With G0W0@PBE, we obtain for Sr<sub>2</sub>SnS<sub>3</sub>F<sub>2</sub> [Pnma] (single point on the r2SCAN geometry) a calculated band gap of 3.67 eV. Measurements on Sr2SnS3F2 (orthorhombic) find a band gap of 3.06 eV. With HSE06+D3, we obtain for cubic perovskite KNiF<sub>3</sub> (remark: in its own antiferromagnetic order) a magnetization M of 0.00 Bohr magnetons per atom. With B3LYP, we obtain for dysprosium gallium garnet (Dy<sub>3</sub>Ga<sub>5</sub>O<sub>12</sub>) a clamped-ion dielectric permittivity ε(∞) of 3.68. With PBEsol, Reuss's bound at 300 K, on the crystal relaxed again in that, we obtain for spinel ZnCr2S4 [Fd-3m] an incompressibility of 94 GPa. As measured, it has a bulk modulus of 96 GPa (300 K, synchrotron powder XRD in a diamond anvil cell with helium). With revPBE+D3, we obtain for CeRu4P12 [Im-3] a magnetization M of 0.00 Bohr magnetons per atom. With RPBE, we obtain for tetragonal SrMoO<sub>4</sub> a maximum phonon frequency at Γ with the non-analytical term correction of 871 cm⁻¹. With G0W0@r2SCAN, we obtain for chalcopyrite CdSiAs2 [I-42d] (on the r2SCAN structure) a calculated min. direct gap of 1.49 eV. When CdSiAs2 (I-42d) is measured, the band gap is 1.55 eV (chalcopyrite, at Γ). Calculations on CsSbSe<sub>2</sub> [P2<sub>1</sub>/c] with vdW-DF3-opt2 yield a cell parameter a of 7.542 Å, a b of 10.132 Å, a unit cell dimension c of 7.492 Å and a β angle of 102.56 °. With LDA, we obtain for V<sub>2</sub>AlC MAX phase an incompressibility of 194 GPa. Experiment gives V2AlC (P63/mmc) a bulk modulus of 152 GPa (polycrystal, ultrasonic speeds of sound). With r2SCAN0, we obtain for Mn<sub>3</sub>O<sub>4</sub> [I4<sub>1</sub>/amd] a calculated band gap of 3.95 eV. With r2SCAN0, we obtain for KSb [P2<sub>1</sub>/c] a volume of 38.1 Å³ per atom. Experimentally, KSb (P21/c) has a volume of 37.39 Å³/atom (diffraction). Calculations on Ba<sub>3</sub>GeS<sub>5</sub> [Pnma] with GGA-PBE yield a cell parameter a of 12.152 Å, a b of 9.611 Å and a unit cell dimension c of 8.737 Å. When it is measured, a = 12.053, b = 9.55, c = 8.598 Å (296 K, diffraction, on the paper's own axes). Calculations on BiSeI [Pnma] (geometry optimized at the r²SCAN+rVV10 level) with PBEsol-1/2 yield a calculated band gap of 2.61 eV. Experiment gives it an optical gap of 1.29 eV (roughly, at an unstated temperature, by diffuse reflectance, on a single crystal). With HSE06, we obtain for monazite EuPO<sub>4</sub> a volume of 11.9 Å³ per atom. Measurements on EuPO4 (P21/c) find a volume of 11.57 Å³/atom (diffraction). Calculations on rutile ZnF<sub>2</sub> [P4<sub>2</sub>/mnm] with LAK yield a rigidity modulus μ of the isotropic aggregate of 39.9 GPa, an E (polycrystalline average) of 108 GPa, an effective isotropic Poisson ratio of 0.351, an elastic stiffness constant C<sub>11</sub> of 146 GPa, an elastic stiffness constant C<sub>12</sub> of 101 GPa and an elastic stiffness constant C<sub>13</sub> of 99.4 GPa. Measurements on it find a shear modulus of 39.4 GPa, a Poisson's ratio of 0.341 (rutile, 298 K, Hill average of single-crystal constants, ultrasonic pulse), a C11 of 125.5 GPa, a C12 of 91.8 GPa and a C13 of 83 GPa. With vdW-DF-cx, we obtain for columbite NiNb<sub>2</sub>O<sub>6</sub> a calculated band gap of 1.19 eV. In experiments on it, the band gap is 2.2 eV (columbite-type orthorhombic).